DFT results

crystal	space group	system	method	remark	result	measured
cristobalite-like boron arsenate	-	-	r2SCAN	-	calculated band gap 4.92 eV	-
In2GaAlO6	R3	-	MACE-MPA-0 (machine-learned potential)	-	volume 11.2 Å³/atom	-
AgLaTa2O7	P4/mmm	-	PBEsol	-	energy of formation -2.59 eV/atom	-
hexagonal SiO₂ (silicon(IV) oxide)	P6₃22, #182	-	CHGNet 0.3.0 (machine-learned potential)	-	volume 16.2 Å³/atom	SiO2 (P3221): volume 12.55 Å³/atom (diffraction)
anti-K2NiF4-type Ca₄P₂O	-	(110) plane strained biaxially by +2.25%	LDA	without LO-TO splitting	top optical phonon 474 cm-1	-
Ca3Mn2O8	R-3m	-	HSE06	-	net moment 0.31 μB/atom	-
monoclinic K₆Si₂O₇	P2₁/c, #14	[010] axis strained by +2.4%, remaining dimensions unchanged	LDA	-	mean electron mass 0.47 m_e	-
trigonal NiAl₂	P3̄m1, #164	(0001) plane strained biaxially by +1%	SevenNet-0 (machine-learned potential)	without LO-TO splitting	top optical phonon 403 cm-1	-
monoclinic Ni₄GeSi₃	Pm, #6	-	PBEsol	-	volume 12.1 Å³/atom	-
trigonal Co₂NiAl₆	P3̄m1, #164	-	LDA	-	lowest optical phonon at the zone centre (negative if imaginary) 102.3 cm⁻¹	-
InSbSeTe₂	-	2D sheet, strained +0.5% along both in-plane axes	HSEsol	doubtful	ionization energy 5.94 eV	-
hexagonal HfLiGa	P6̄m2, #187	-	PET-OMAD-S (machine-learned potential)	-	energy of formation -0.22 eV/atom	-
orthorhombic Ga₂In₃AlN₆	Amm2, #38	constrained to the Sc₂In₃AlN₆ lattice	r2SCAN	-	mean distance to the nearest neighbour 2.132 Å; mean distance from the Ga site to its 6 nearest neighbours 2.248 Å	-
monoclinic NbWMo₂S₈	Cm, #8	-1.2% [010] uniaxial strain	GFN1-xTB (tight binding)	doubtful: the average over energy may be far from the value at the Fermi level itself, and can even change the other way	density of states within about 0.4 eV of the Fermi level 0.361 states/eV per atom	-
orthorhombic SnSi₁₁	C222, #21	-	r2SCAN	-	density 3.630 g/cm³; mean distance to the nearest neighbour 2.493 Å; lattice constant a 2.718 Å; lattice constant b 6.854 Å; lattice constant c 21.00 Å; mean distance from the Sn site to its 6 nearest neighbours 2.792 Å	-
hexagonal ScZnGe	P6̄2m, #189	-	vdW-DF-C09	-	energy of formation -0.59 eV/atom	-